Cd2STe (R-3m) by DFT (PBEsol) => Debye characteristic temperature from elastic data 228.0 K
CuCd4As3 (P-6m2, #187) by DFT (PBE) => heat of formation 0.12 eV per atom
β-Si3N4 by DFT-LDA => volume 10.3 Å³/atom; vs experiment: volume 10.40 Å³/atom (295 K, diffraction)
WMoS4 (P-6m2, #187), uniaxial strain ε = -1% along [11-20] by GFN1-xTB (tight binding) (remark: doubtful: it relaxed to a cell whose proportions differ from the given one's by over 8%) => orientationally averaged effective hole mass (harmonic average) 0.744 mₑ, E(ε) − E(0) 0.937 meV/atom, uniaxial stress (tension positive) -1.742 GPa
wurtzite InSb, under biaxial strain of +2% in the (11-20) plane by PET-OMat-S (machine-learned potential) => lowest optical phonon frequency at Γ (imaginary shown as negative) 31.17 1/cm
L12 PdPt3 by PET-OMat-S (machine-learned potential) => volume 15.5 Å³/atom
Pb2SSe, 2D sheet by DFT (PBE) => calculated E_gap 1.44 eV
InBN2 (P-6m2, #187) by MACE-MPA-0 (machine-learned potential) (remark: doubtful: it includes the strain energy of another functional's geometry) => heat of formation 1.04 eV per atom